First-principles data

PdZr (P4/nmm) | DFT-r2SCAN | heat of formation -0.62 eV/atom; vs measured: PdZr (Cm): formation enthalpy -122.6 kJ/mol, or -0.6353 eV/atom (high-temperature mixing calorimetry at 1400 K)